Calculated properties

Q: What does r2SCAN+U give for pyrochlore Lu2Mn2O7?
A: The average volume per atom is 10.7 Å^3/atom.

Task: estimate the r2SCAN+rVV10 result for CdIn2SnP4 [I-42m].
Answer: average volume per atom 25.3 Å^3/atom

Task: estimate the r²SCAN result for LaAu [Cmcm, #63].
Answer: average volume per atom 27.7 Å^3/atom

Task: estimate the r2SCAN0 result for K2NiF4-type Ba2SnO4.
Answer: average volume per atom 16.1 Å^3/atom
As measured, Ba2SnO4 (I4/mmm) has a volume of 16.17 Å³/atom (diffraction).

Task: estimate the r2SCANh result for Ba3ZnO4 [Pnma, #62].
Answer: average volume per atom 17.7 Å^3/atom

Task: estimate the r2SCAN+rVV10 result for LiTa2Se4 [Pnnm, #58].
Answer: average volume per atom 20.0 Å^3/atom

Q: What does r²SCAN give for Ga2SiTe [P-4m2, #115]?
A: The average volume per atom is 25.7 Å^3/atom.

Q: What does r²SCAN give for Zr3Ni4Ge4 [Immm]?
A: The average volume per atom is 15.0 Å^3/atom.